DFT results

ThRh₂Ge₂ in I4/mmm, tetragonal by DFT (r2SCAN) => mean atomic volume 18.1 Å3/atom
Hf₁₅NbO₃₂ in P1, triclinic, (102) facet by DFT (r2SCAN) => surface formation energy 1.45 J m⁻²
Zr₅Sb₃S in P6₃/mcm, hexagonal by DFT (r2SCAN) => density ρ 7.50 g/cc, formation energy with respect to competing phases -6 meV atom⁻¹, cohesive energy (E_coh) 5.39 eV atom⁻¹, total DOS at the Fermi energy 0.50 per eV per atom
Pd₄GaGe₃ in Cm, monoclinic, (312̄) facet by DFT (r2SCAN) => surface formation energy 0.94 J m⁻²
NaNb₃O₆ in Immm, orthorhombic by DFT (r2SCAN) => density ρ 5.53 g/cc, cohesive energy (E_coh) 6.45 eV atom⁻¹, total DOS at the Fermi energy 0.105 per eV per atom
Hf₃Ir₅B₂ in P4/mbm, tetragonal by r²SCAN+rVV10 => net magnetic moment μ 0.00 μB/atom
Ca₁₂Bi₇Ge₁₂SbO₄₈ in R3̄, rhombohedral by r²SCAN, without spin-orbit coupling, at 300 K => conduction-band density of states effective mass 1.20 mₑ, density of states effective mass of holes mdh 4.35 mₑ
Cu2HgGeTeSe3 in Cm, neutral Cu vacancy, Cu-rich by r²SCAN+rVV10 => formation energy E_f 0.30 eV
BaCu₃Si₂ in Cmcm, orthorhombic by revTPSS => net magnetic moment μ 0.00 μB/atom
Cr₃N in P6₃22, hexagonal by DFT-PBEsol => net magnetic moment μ 0.00 μB/atom
ScNi₃Pt₄ in I4/mmm, tetragonal by DFT (r2SCAN) => rigidity modulus 86 GPa, elastic modulus 228 GPa
RbYO2 in R-3m, (0001) surface by DFT (r2SCAN) => surface formation energy 0.62 J m⁻²
Sr₂GeSe₄ in P2₁/m, monoclinic by G0W0 from r²SCAN (with r²SCAN's spin-orbit coupling added) => calculated spin-orbit-corrected G0W0 minimum direct gap 2.89 eV, calculated G₀W₀+SOC gap difference Eg(direct) − Eg(fundamental) 0.02 eV
NiNb2O6 in P42/mnm by hybrid DFT (HSE06) => mean atomic volume 11.2 Å3/atom [experiment: NiNb2O6 (Pbcn): volume 11.09 Å³/atom (diffraction)]
ordered GeTe₀.₅Se₀.₅ in R3m, rhombohedral, (112̄0) facet by HSE06, as a correction to r²SCAN+rVV10 => HSE06 ionization potential 4.75 eV, EA (HSE06, most stable surface) 4.01 eV
BaAl₁₁ in I4₁/amd, tetragonal, (100) facet by DFT (r2SCAN) => surface formation energy 0.78 J m⁻²
CoTi2O5 in Cmc21 by r²SCAN+U => rigidity modulus 66 GPa, elastic modulus 176 GPa
rock-salt MgSe in Fm-3m by an optimally tuned hybrid (PBE-based) => tuned percentage of short-range HF exchange 36.9 %, Wannier function spread (tuning orbital) 2.35 Å²
AlTa₂O₆ in P4₂/mnm, tetragonal by PBE0 => calculated band gap 2.21 eV
Zr₂AlSi in Amm2, orthorhombic, (001) facet by RPA, on RPBE's structures => ΔE_ads of CO at the RPA level -1.50 eV
NaLi2AsO4 in Pmn21, (010) surface by DFT (r2SCAN) => surface formation energy 0.48 J m⁻²
SrZr(BO3)2 in R-3 by DFT (r2SCAN) => rigidity modulus 48 GPa, elastic modulus 127 GPa
YZr2Ga in Cmcm by DFT (r2SCAN) => formation energy from the elements -0.36 eV atom⁻¹
TaNb₈Mo₇O₃₂ in Fmmm, orthorhombic by r²SCAN+U (remark: the magnetic order is undecided) => net magnetic moment μ 0.06 μB/atom
Hf₃Co₂Au₃ in P6̄2m, hexagonal, (101̄0) facet by DFT (r2SCAN) => work function φ 4.26 eV
TmPt2Cu in P4/mmm, (212) surface by DFT (r2SCAN) => surface formation energy 1.66 J m⁻²
Ba₇Bi₄O in C2/m, monoclinic, interstitial hydrogen by the study of a defect (r²SCAN+rVV10, against HSE06's band edges) => formation energy of the defect with the Fermi level at mid-gap, under growth conditions that favour it 0.27 eV
Fe₅Co₂ in C2/m, monoclinic by DFT (r2SCAN) => B0 194 GPa
dithionitronium hexafluoroarsenate in C2/m, monoclinic by rev-vdW-DF2 => net magnetic moment μ 0.00 μB/atom
MgAgSb in F-43m by DFT (r2SCAN) => formation energy from the elements -0.27 eV atom⁻¹
K₂SiAs₂ in Ibam, orthorhombic, (010) facet by RPBE (remark: on (010), C next to Si, O to K and Si) => activation barrier Ea for CO₂(ads) dissociation calculated with the RPBE functional 1.40 eV, RPBE activation energy for CO₂ dissociation from the gas phase 0.966 eV, E_ads(dissociated CO₂, adjacent fragments, RPBE) 0.95 eV, RPBE transition-state energy for CO₂ dissociation 0.97 eV
ZnBeTe₂ in P4̄m2, tetragonal by DFT (r2SCAN) => B0 54 GPa